Crystal, Symmetry, measured, Theory, Remark, Result
Pd4Pt4Bi, No. 139, -, the RPA on formation and cohesion (on r²SCAN's orbitals), -, formation energy by the RPA -0.14 eV per atom; cohesive energy by the RPA 4.49 eV per atom
Ta3S2, No. 39, -, the RPA on formation and cohesion (on r²SCAN's orbitals), -, formation energy by the RPA -0.85 eV per atom; cohesive energy by the RPA 6.79 eV per atom
NiP, Pbca, -, the RPA on formation and cohesion (on r²SCAN's orbitals), -, formation energy by the RPA -0.36 eV per atom; cohesive energy by the RPA 4.16 eV per atom
MgTi3N4, No. 221, -, the RPA on formation and cohesion (on r²SCAN's orbitals), -, formation energy by the RPA -1.59 eV per atom; cohesive energy by the RPA 5.87 eV per atom
anatase HfO2, I41/amd, "HfO2 (phase not stated): formation enthalpy -271.1 kcal/mol (298 K), cohesive energy 7.98 eV per atom (atomization enthalpy at 298 K, from measured heats, thermochemical cycle)", the RPA on formation and cohesion (on r²SCAN's orbitals), -, formation energy by the RPA -3.73 eV per atom; cohesive energy by the RPA 7.48 eV per atom
Co2HfGe, No. 194, -, the RPA on formation and cohesion (on r²SCAN's orbitals), from ferromagnetic hcp Co, formation energy by the RPA -0.34 eV per atom
Ba2Nb4O7, I4/mmm, -, the RPA on formation and cohesion (on r²SCAN's orbitals), -, formation energy by the RPA -2.65 eV per atom; cohesive energy by the RPA 6.39 eV per atom
Zr3WRe5, No. 166, -, the RPA on formation and cohesion (on r²SCAN's orbitals), from hcp Zr, formation energy by the RPA -0.32 eV per atom
Al2CS, No. 122, -, the RPA on formation and cohesion (on r²SCAN's orbitals), -, formation energy by the RPA -0.82 eV per atom; cohesive energy by the RPA 4.89 eV per atom
hafnium silicate, No. 141, "formation enthalpy -2050 kJ/mol (powder, 298 K, drop solution calorimetry)", the RPA on formation and cohesion (on r²SCAN's orbitals), -, formation energy by the RPA -3.45 eV per atom; cohesive energy by the RPA 6.89 eV per atom
C14 Laves phase KAu2, P63/mmc, -, the RPA on formation and cohesion (on r²SCAN's orbitals), -, formation energy by the RPA -0.26 eV per atom
diphosphorus pentoxide, No. 92, "P4O10 (phase not stated): formation enthalpy -2984 kJ/mol (298 K), cohesive energy 6734.3 kJ/mol (298 K)", the RPA on formation and cohesion (on r²SCAN's orbitals), -, formation energy by the RPA -2.05 eV per atom; cohesive energy by the RPA 4.76 eV per atom